| formula | symmetry | system | theory | remark | result | measured |
|---|---|---|---|---|---|---|
| ilmenite-type LiNbO₃ | R3̄ | - | SCAN+rVV10 | - | average volume per atom 10.9 Å3/atom | volume 11.26 Å³/atom (diffraction) |
| CrPt₉Ag₂ | P4/mmm | spin polarisation off | HSE03 | - | calculated E_g 0.00 eV | - |
| Cd2Hg2S3Se | Pm | -1.5% biaxial strain in the (010) plane | PBEsol0 | - | calculated minimum direct band gap 1.524 eV | - |
| Rb₂LiAsF₆ | Fm3̄m | uniaxial [001] strain of -3.6%, laterally clamped | DFT-HSE06 | doubtful | electron effective mass 1.35 m0 | - |
| TiNBr | R3̄m | +1.5% (0001) biaxial strain | r2SCAN+rVV10 | - | electron effective mass 1.33 m0 | - |
| Cu₂GeS₃ | Imm2 | +3% (100) biaxial strain | WC | - | near-Fermi-level density of states (DOS, window half-width ≈ 0.2 eV) 0.064 states/eV per atom | - |
| cubic perovskite SrTiO₃ | - | sheared by +3% between the [001] and [110] axes | SOGGA11-X | - | calculated minimum direct band gap 5.722 eV; optical transition energy (median) 10.73 eV | unstrained SrTiO3 (cubic perovskite, Pm-3m): smallest direct gap 3.75 eV |
| rock-salt YSe | Fm-3m | - | DFT (LDA) | - | near-Fermi-level density of states (DOS, window half-width ≈ 0.2 eV) 0.460 states/eV per atom; average electron speed at the Fermi level 9.125 10⁵ m/s | - |
| BaSeF6 | C2 | on the lattice of BaSF6 | HSE12s | - | calculated E_g 6.30 eV | - |
| SiGe₅N₈ | Pm | - | DFT (LDA) | - | electron effective mass 0.31 m0 | - |
| cubic LaAlO3 | Pm-3m | - | SevenNet-l3i5 (machine-learned potential) | - | average volume per atom 11.1 Å3/atom | volume 11.11 Å³/atom (diffraction) |
| InGaAl₅As₇ | R3m | - | PET-OMAD-S (machine-learned potential) | - | bulk modulus B 64 GPa | - |
| SnCl₃Br | Pmn2₁ | external pressure of 0.5 GPa | HSE06+D3 | - | lattice parameter a 7.789 angstrom; cell parameter along the b axis 6.753 angstrom; lattice parameter c 6.388 angstrom; calculated density 3.014 g cm⁻³; nearest-neighbor distance averaged over all atoms 2.319 angstrom; distance from chlorine to the closest atom in its first coordination shell 2.292 angstrom | - |
| Pd | - | - | AM05 | - | near-Fermi-level density of states (DOS, window half-width ≈ 0.2 eV) 2.288 states/eV per atom; average electron speed at the Fermi level 2.864 10⁵ m/s | - |
| SrMgCoGa₂ | P4/mmm | spins antiparallel between neighbouring (001) planes | DFT-PBEsol | - | average volume per atom 20.2 Å3/atom | - |
| Be2Mg5ZnS8 | C2 | - | DD-r2SCANH | - | calculated E_g 5.17 eV | - |